Simulation summary

At the r2SCAN meta-GGA level, GaSb (P4/mmm) shows a density of states N(E) averaged over approximately E$_F$ ± 0.2 eV of 0.444 states/eV per atom and a Fermi velocity averaged over the Fermi surface of 10.74 10⁵ m/s.

At the DFT (PBE) level, NiPd (P-3m1) shows a density of states N(E) averaged over approximately E$_F$ ± 0.2 eV of 1.677 states/eV per atom, a spin polarization near E$_F$ of -58.30 % and a largest single-site spin moment (m$_{max}$) of 0.762 Bohr magnetons.

According to rev-vdW-DF2, BN (boron nitride) (P$\bar{6}$m2) has a lowest zone-centre optic mode frequency (negative when imaginary) of 48.84 cm-1.

According to PET-MAD-S 1.6 (machine-learned potential), Zr$_8$Si$_7$Ge (C2/m) (remark: without LO-TO splitting) has an ω$_{max}$(Γ) of 371 cm-1.

In the lab, unstrained LuOs3B2 (P6/mmm) shows a volume of 13.16 Å³/atom (diffraction). At the PET-MAD-S 1.6 (machine-learned potential) level, LuOs3B2 (P6/mmm) (-0.8% biaxial strain in the (10-10) plane) shows an average volume per atom of 13.0 Å³/atom.

At the PBE+D3(BJ) level, PbSiAs$_2$ (R3m) (-0.75% (0001) biaxial strain) shows an a of 3.849 angstrom, a c-axis length of 26.03 angstrom, a theoretical density of 5.747 g/cm³, an average distance from each atom to its closest neighbor of 2.464 angstrom, a minimum distance from As to its nearest neighbors of 2.327 angstrom and a maximum first-shell bond length around arsenic of 2.455 angstrom.

At the DFT (PBEsol) level, intermetallic Au$_2$CuSn$_3$ (C2/m) shows a ΔE$_f$ of -0.17 eV/atom.

According to BLYP, intermetallic FePd$_2$Pt (Fmmm) (magnetic moments reversed on every other (010) plane) (remark: doubtful: it includes the strain energy of another functional's geometry) has an energy relative to the ferromagnetically initialized state of 108.8 meV per Fe atom.

In the lab, ScAlO3 (Pnma) shows a = 5.232, b = 7.205, c = 4.937 Å (283 K, diffraction, on the paper's own axes). In the lab, unstrained ScAlO3 (perovskite, Pnma) shows a density of 4.28 g/cm³. According to DFT (PBEsol), ScAlO3 perovskite (Pnma) (-1.5% biaxial strain in the (010) plane) has an a of 5.147 angstrom, a b of 7.317 angstrom, a c-axis length of 4.851 angstrom, a theoretical density of 4.360 g/cm³, an average distance from each atom to its closest neighbor of 1.914 angstrom and a minimum distance from O to its nearest neighbors of 1.864 angstrom.

At the DFT (PBEsol) level, the lithium niobium bismuth oxide Li$_2$NbBiO$_6$ (R3) (-0.5% (0001) biaxial strain) shows an electron effective mass m* of 0.62 mₑ.

At the rev-vdW-DF2 level, WSeTe (P$\bar{6}$m2) ((0001)-plane biaxial strain: +3%, cell clamped out of plane) shows an average distance from each atom to its closest neighbor of 2.651 angstrom, a minimum distance from Se to its nearest neighbors of 2.585 angstrom and a maximum first-shell bond length around selenium of 2.594 angstrom.

In the lab, CdS (F-43m) shows a band gap of 2.4 eV (sphalerite). At the HSE06 hybrid DFT level, cubic cadmium sulphide (F$\bar{4}$3m) shows a computed energy band gap of 1.74 eV.